Calculated properties

compound, space group, method, atomic volume [Å^3/atom], measured
TiFeRh4Zn2, "P4/mmm, #123", r2SCAN, 13.5, -
BaSr2F7, C2/m, r2SCAN, 17.7, -
VNi, P4/mmm, r2SCAN, 11.6, -
Na5TlS4, P21/m, r2SCAN, 23.5, -
Sr2Pt4AgAs3, P-4m2, r2SCAN, 20.2, -
Zr2AlSi3, "Amm2, #38", r2SCAN, 17.1, -
CsPuGeS4, "P-1, #2", r2SCAN+rVV10, 27.8, -
Li2Fe2NpO6, C2/m, r2SCAN+U, 11.3, -
Ag3PtF8, "C222, #21", r2SCAN, 17.5, -
ZrCrNi4, "F-43m, #216", r2SCAN, 12.8, -
CdCoP4O12, "C2/c, #15", r2SCAN+U, 12.6, -
K2CuCdF6, "P4/mmm, #123", r2SCAN, 14.9, -
SrTh(PO4)2, "C2, #5", r2SCAN, 13.8, -
SrZnSn3, "I4mm, #107", r2SCAN, 27.8, -
Rb11O5Br, "C2/m, #12", r2SCAN+rVV10, 27.8, -
Na5CuAs2, "P63/mmc, #194", r2SCAN, 23.8, -
WO(P2O7), "Pnma, #62", r2SCAN, 14.1, -
Cs3Ag2I7, I4/mmm, r2SCAN+rVV10, 41.6, -
Cr2TiSe4, "C2/m, #12", r2SCAN, 20.3, -
LaIr2Al10, "Cmcm, #63", r2SCAN, 16.5, -
MnAlPaO5, C2/c, r2SCAN+U, 11.2, -
TlLa(SO4)2, "R-3m, #166", r2SCAN, 14.4, -
Sr5Tl3, "I4/mcm, #140", r2SCAN, 39.3, -
CsWCl6 (cesium hexachlorotungstate(V)), "C2/c, #15", r2SCAN+U+rVV10, 27.8, volume 28.68 Å³/atom (diffraction)